Within GGA-PBEsol, Ga7N5P2 (I-4m2) (ε_[001] = +1%, uniaxial) is found to have a mean atomic volume of 13.6 Å³ per atom.
Within SevenNet-l3i5 (machine-learned potential), BaSr2MgTe4 (P2/m) (P2/m configuration, 46% heteroatomic pairs) is found to have a mean atomic volume of 37.1 Å³ per atom.
ZnAl4Sb4S (R3m) was studied in r2SCAN meta-GGA, where its mean atomic volume equals 27.7 Å³ per atom.
Within GGA-PBEsol, EuAuAg (C2/m) is found to have a formation enthalpy of -0.55 eV/atom.
Within rev-vdW-DF2, Hf4TaS9Te (P3m1) is found to have a mean atomic volume of 22.1 Å³ per atom.
TiPt5P (P4/mmm) was studied in GGA-PBEsol, where its electronic DOS in a window of about ±0.2 eV centered on the Fermi energy equals 0.611 states/eV per atom.
Within GGA-PBEsol, LiScTaCoCu2Al3 (Pm) is found to have a mean atomic volume of 14.8 Å³ per atom.
Within r2SCAN meta-GGA, Cu2HgGeSeTe3 (Cm) ((001)-plane biaxial strain: +2.4%) is found to have a largest Hg–ligand distance in the first coordination shell of 2.878 angstrom and a strain perpendicular to the (001) plane of -3.102 %.
Co6GaAl5 (Cmmm) was studied in r2SCAN+rVV10 (remark: doubtful: it includes the strain energy of another functional's geometry), where its formation enthalpy equals -0.48 eV/atom.
Cd5Mg2Te7 (R3m) (ε_[0001] = -2.4%, uniaxial) was studied in PET-OMat-S (machine-learned potential), where its ΔE vs. the undeformed cell equals 2.890 meV atom⁻¹ and its uniaxial tensile stress (negative in compression) equals -1.088 GPa.
Within r2SCAN meta-GGA, CdMnTe2 (Cm) is found to have a lattice parameter a of 7.863 angstrom, a length of lattice vector b of 4.576 angstrom, a c lattice constant of 7.882 angstrom, a density ρ of 5.247 g/cm³, a mean NN distance of 2.762 angstrom and a β (conventional cell) of 109.4 degrees.
palladium monotelluride (P6_3mc) was studied in HSEsol (remark: doubtful: it relaxed to a cell whose proportions differ from the given one's by over 8%), where its electronic DOS in a window of about ±0.2 eV centered on the Fermi energy equals 0.595 states/eV per atom, its ⟨vF⟩ equals 6.815 10⁵ m/s and its E − E(P63/mmc) equals 282.8 meV atom⁻¹.
Within HSE06 hybrid DFT, stannite copper zinc germanium selenide (ε_[110] = +1%, uniaxial) is found to have a theoretical smallest direct gap of 0.844 eV, a ΔE vs. the undeformed cell of 0.557 meV atom⁻¹ and a uniaxial tensile stress (negative in compression) of 0.808 GPa. Experimentally, unstrained Cu2ZnGeSe4 (I-4) has a band gap of 1.38 eV (powder, diffuse reflectance).
Ga7N3As3Sb (Imm2) was studied in SG4 (remark: doubtful: it includes the strain energy of another functional's geometry), where its formation enthalpy equals -0.05 eV/atom.
Within HSE06 hybrid DFT, Sc2SSe2 (I4_1md) (at 2 GPa) is found to have a strong optical absorption onset E_onset at 10 μm⁻¹ of 3.559 eV, a R(589 nm) of 15.39 %, a refractive index at a wavelength of 589 nm of 2.291, a k (589 nm) of 0.000, a refractive index at a wavelength of 193 nm of 1.814 and a k (193 nm) of 1.480.
HfV2NiSi4 (Pm) was studied in MACE-MPA-0 (machine-learned potential), where its bulk modulus K equals 156 GPa.
Ir5Ni4 (I4/mmm) was studied in GGA-PBEsol, where its magnetization M equals 0.13 μB/atom.
BaBiF6 (R-3m) was studied in M11-L, where its electronic DOS in a window of about ±0.2 eV centered on the Fermi energy equals 0.503 states/eV per atom.
Fe2CoPt2Ni3 (Pmmm) was studied in r2SCAN meta-GGA, where its mean atomic volume equals 12.3 Å³ per atom.
Mo2Ni7 (C2/m) was studied in SevenNet-l3i5 (machine-learned potential) (remark: without LO-TO splitting), where its highest optical phonon frequency at Γ equals 372 cm^-1.
Within evGW@r2SCAN, ZnI2 (R-3m) is found to have a theoretical smallest direct gap of 3.845 eV. In experiments on ZnI2 (I41/acd), the band gap is 4.75 eV.
I2Br (C2) was studied in r2SCAN+D3(BJ), where its distance from iodine to the closest atom in its first coordination shell equals 2.713 angstrom and its largest I–ligand distance in the first coordination shell equals 2.883 angstrom.
Sr3ZnS4 (P4/mmm) was studied in GGA-PBEsol (remark: without LO-TO splitting), where its highest optical phonon frequency at Γ equals 365 cm^-1.
Cs3RbK2Bi2 (P3m1) was studied in PET-MAD-S 1.6 (machine-learned potential), where its isotropic shear modulus μ (Hill approximation) equals 6.27 GPa, its modulus of elasticity (Hill average) equals 15.39 GPa, its elastic stiffness constant C11 equals 18.81 GPa, its elastic stiffness constant C12 equals 6.34 GPa, its elastic stiffness constant C13 equals 4.11 GPa and its elastic stiffness constant C33 equals 17.99 GPa.
Within HISS, Cm3CdO4 (R-3m) is found to have a magnetization M of 0.00 μB/atom.
MgIrRuCoC (Pmmm) was studied in RPA@r2SCAN, where its formation enthalpy equals 0.00 eV/atom.
Within GGA-PBEsol, InB4P4Sb (Imm2) is found to have a theoretical energy band gap of 0.00 eV.
CaCu6Ga2 (P4/mmm) was studied in r2SCAN meta-GGA, where its theoretical energy band gap equals 0.00 eV.
Within GGA-PBEsol, Rh4Ni2In2BC (I4/mmm) is found to have a formation enthalpy of -0.27 eV/atom.
Within r2SCAN meta-GGA, Ti2Ru4Ni2B (I4/mmm) is found to have an elastic stiffness constant C33 of 321.6 GPa, an elastic stiffness constant C44 of 134.7 GPa, a Poisson's ratio (Hill) of 0.302, a vL (polycrystal) of 6.612 km s⁻¹, a transverse sound velocity vt of the polycrystalline aggregate of 3.519 km s⁻¹ and a θD from the mean sound velocity of 503.7 K.
beta-HgS (F-43m) (+0.75% biaxial strain in the (001) plane) was studied in HSE06 hybrid DFT, where its theoretical smallest direct gap equals 0.369 eV. In experiments on HgS (F-43m), the optical gap is 0.54 eV (film, absorption edge from transmission and reflection).
IrCoCu2Al6 (P-3m1) (P-3m1 configuration, 33% heteroatomic pairs) was studied in r2SCAN meta-GGA, where its density ρ equals 6.154 g/cm³, its mean NN distance equals 2.432 angstrom, its lattice parameter a equals 4.096 angstrom and its c lattice constant equals 20.06 angstrom.